Simulation summary

GGA-PBE run on GaAlP2 (P-4m2, no. 115), neutral Ga-on-P antisite defect, 32-atom cell finished: mean outward relaxation of the nearest neighbours around the defect = 0.088 Å, largest atomic shift in the host crystal = 0.133 Å
MACE-MPA-0 (machine-learned potential) run on SnSi4 (Cm, no. 8), neutral O at an interstitial site, 30-atom cell, Si-rich finished: defect formation enthalpy ΔHf = -2.84 eV
WC run on Na3As-type trirubidium arsenide (P6_3/mmc, no. 194), (0001)-oriented surface, 5.4 Å film finished: conduction band minimum below the vacuum level = 0.60 eV
SCAN run on manganese tungsten oxide (P2/c, no. 13), (001)-oriented surface, 10.0 Å film (remark: doubtful: it includes the strain energy of another functional's geometry) finished: specific surface energy = 1.15 J/m^2
GGA-PBE run on half-Heusler ZrPtSn, (110)-oriented surface, 11.3 Å film finished: work function = 4.12 eV
r²SCAN run on PdAuSn8 (C222, no. 21), (100)-oriented surface, 13.2 Å film finished: specific surface energy = 0.61 J/m^2
PBE+D3(BJ) run on C, O substituting for C in a sheet, 1 in 32 finished: theoretical largest energy gap near the Fermi level = 0.579 eV, theoretical highest occupied to lowest unoccupied eigenvalue gap = 0.509 eV
GGA-PBE run on alpha-anhydrous cadmium sulfate (Pmn2_1, no. 31), (100)-oriented surface, 16.3 Å film finished: ionization potential = 7.62 eV
PET-MAD-S 1.6+D3(BJ) (machine-learned potential) run on TaVMo2O11 (R3m, no. 160) finished: volume per atom = 14.5 A^3/atom
PET-OMat-S (machine-learned potential) run on BaFe2S4 (I4/m), (100) surface, 3.6 Å film finished: specific surface energy = 0.24 J/m^2
GGA-PBE run on antifluorite disodium telluride, (110)-oriented surface, 12.9 Å film finished: mean NN distance = 3.117 Å, vertical distance between the film's topmost and bottommost nuclei = 10.33 Å, shortest interatomic distance = 3.076 Å
DFT-LDA run on silver indium ditelluride (I-42d, no. 122) finished: E_f = -0.21 eV atom⁻¹; vs expt.: formation enthalpy = -115.1 kJ/mol, or -0.2982 eV/atom (powder, 298 K, solid-state EMF at 420-489 K)